Computed values

formula & symmetry & system & lab value & method & remark & result \\
\hline
lead tin sulfide (Pb$_{4}$Sn$_{3}$S$_{7}$) & Imm2 & - & - & PET-OMat-S (machine-learned potential) & without LO-TO splitting & highest optical phonon frequency at Γ 222 cm-1 \\
C$_{5}$H$_{5}$Cl$_{3}$Ti & P2$_{1}$/m & 1.5 GPa & C5H5Cl3Ti (P21/m) at ambient pressure: volume 14.71 Å³/atom (296 K, diffraction) & r2SCAN+D3(BJ) & - & atomic volume 13 Å³ per atom \\
cobalt diphosphide & Pa$\bar{3}$ & - & - & SCAN & - & formation energy from the elements -0.3 eV atom⁻¹ \\
rubidium lithium nickel fluoride (Rb$_{2}$LiNiF$_{6}$) & Fm$\bar{3}$m & (001)-layered antiferromagnetic order & - & r2SCAN-L & - & total magnetic moment per atom 0.0 μB/atom \\
Ru-Co compound Ru$_{7}$Co & Fm$\bar{3}$m & - & - & r2SCAN & - & atomic volume 13 Å³ per atom \\
Tl3AsTe3 & R3m & - & - & PBEsol & - & theoretical band gap E$_{g}$ 0.0 eV \\
C$_{10}$H$_{6}$S$_{2}$ & P$\bar{1}$ & - & - & HSE06+D3 & - & m$_{e}$* 1.55 m_e \\
cadmium lanthanum manganese oxide (CdLa$_{2}$MnO$_{6}$) & R3 & R3 ordering, 43% unlike pairs & - & MACE-MPA-0 (machine-learned potential) & - & atomic volume 14 Å³ per atom \\
C1 Hf4 Mg2 N1 & P$\bar{3}$m1 & - & - & PET-OMAD-S (machine-learned potential) & - & c$_{44}$ 45.39 GPa; Hill-averaged Poisson ratio 0.249; longitudinal sound velocity v$_{l}$ (polycrystalline) 4.282 km/s; polycrystalline transverse sound velocity 2.475 km/s; Debye temperature from elastic constants 316.8 K \\
sodium chromium hydride (Na$_{3}$CrH$_{6}$) & C2/m & biaxial ε$_{∥}$ = -1.5%, (001) plane & - & r2SCAN & - & m$_{e}$* 0.83 m_e \\
C10 Mn2 O10 Zn1 & P$\bar{1}$ & - & - & r2SCAN+rVV10 & doubtful: two programs disagree under rVV10 & m$_{e}$* 3.51 m_e \\
Pd-Mn-Fe compound Pd$_{6}$Mn$_{5}$Fe & C2/m & - & - & PBEsol & not the ground state & ρ$_{calc}$ 9.434 g/cc; average nearest-neighbour interatomic distance 2.623 angstrom; unit-cell parameter a 8.935 angstrom; unit-cell parameter b 5.680 angstrom; c-axis length 7.805 angstrom; conventional unit-cell parameter β 120.6 ° \\
O12 Pb1 Sn1 W2 Zn2 & P$\bar{3}$ & - & - & PET-MAD-S 1.6 (machine-learned potential) & without LO-TO splitting & highest optical phonon frequency at Γ 836 cm-1 \\
Nb-Cu compound Nb$_{8}$Cu & I4/mmm & - & - & HSE06 & - & atomic volume 17 Å³ per atom \\
NiTa2Se6 & C2/m & at 2 GPa & - & rVV10 & - & theoretical band gap E$_{g}$ 0.0 eV \\
boron antimonide & P4$_{2}$/mnm & +1.2% shear, axes [110] and [001] & - & HSE06 & - & m$_{e}$* 0.34 m_e \\
As3 Bi1 Se6 & P2$_{1}$/m & (001) biaxial strain, ε$_{∥}$ = +1.5%, ε$_{⊥}$ = 0 & - & PBEsol & - & m$_{e}$* 0.15 m_e \\
Au2Ag2Ga & P4/mbm & - & - & PBEsol & - & formation energy from the elements 0.0 eV atom⁻¹ \\
Al1 B4 N3 P2 & Fmm2 & - & - & r2SCAN+rVV10 & - & theoretical E$_{g}$^dir 1.197 eV \\
MgZn2Cl6 & C2/m & - & - & rVV10 & doubtful & orientationally averaged effective hole mass (harmonic average) 1.506 m_e \\
NbMnNi2 & I4/mmm & - & - & MACE-MPA-0 (machine-learned potential) & - & atomic volume 13 Å³ per atom \\
CsRb2Ag3As2 & R-3m & -3% biaxial strain in the (0001) plane & - & LAK & - & m$_{e}$* 0.31 m_e \\
Ni-Cu-Zn compound Ni$_{2}$CuZn & Fm$\bar{3}$m & lattice fixed to that of Ni$_{2}$CuSn & - & PBEsol & - & total magnetic moment per atom 0.0 μB/atom \\
Cd-Sn-Bi compound CdSnBi$_{2}$ & Pmmn & - & - & PBEsol & - & formation energy from the elements 0.0 eV atom⁻¹ \\